MoNi2Cu (space group P4/mmm), (110) surface, 7.3 Å film by r2SCAN -> work function 4.54 eV
Fe4Rh5Zn (space group P4/mmm), (110) surface, 8.4 Å film by r2SCAN -> work function 4.78 eV
(0 1 0) Zr4Co surface (space group Ibam, orthorhombic), film thickness 12.6 Å by HSE12s -> work function 3.50 eV
Sc4Pd2Ag, (0001)-cut slab, about 15 Å thick, orientation given in the ordered crystal's axes, with lutetium in place of the outermost scandium by HSE06 -> work function 2.58 eV
Pd5Au4Ag2 (space group P-1), (100) surface, 14.3 Å film by HSEsol -> work function 5.08 eV
MgGaAs (space group C2), (001) surface, 7.5 Å film by WC (remark: doubtful) -> work function 3.11 eV
(0 1 0) MgZn6Ga2 surface (space group Immm, orthorhombic), film thickness 11.1 Å by r2SCAN+D3(BJ) -> work function 4.32 eV
(0001) D024 TiPt3 surface, film thickness 4.5 Å by PBEsol -> work function 5.45 eV; vs lab value: TiPt3 (Pm-3m): work function = 5.02 eV (single crystal, (111) face, ultraviolet photoelectron spectroscopy)
TiAl2 (space group P63/mmc), (10-10) surface, 8.8 Å film by HSEsol -> work function 4.12 eV
(0 0 1) VNiGe surface (space group Pnma, orthorhombic), film thickness 14.0 Å by r2SCAN -> work function 4.53 eV
HfTi3Ga2 (space group Pmc21), (010) surface, 8.3 Å film by r2SCAN -> work function 4.28 eV
Zr2NbSe6, Te substituting for Se (next to 1 Nb and 2 Zr) in a sheet, on 1 of 18 sublattice sites by r2SCAN -> work function 5.13 eV